crystal	symmetry	system	functional	remark	result	expt.
TiMnIrNi	#47	-	MACE-MPA-0 (machine-learned potential)	not the ground state	bulk elastic modulus 187 GPa	-
ScTi3Ag4	#107	-	PBEsol	-	bulk elastic modulus 118 GPa	-
scheelite LaNbO4	-	+0.8% equibiaxial strain in (001)	PBEsol	-	calculated electronic band gap 4.11 eV	unstrained LaNbO4 (monoclinic fergusonite, C2/c): band gap = 4.35 eV (powder, UV-vis diffuse reflectance)
ZnCdTi4O10	#38	-	HSE06	-	ΔHf -2.68 eV/atom	-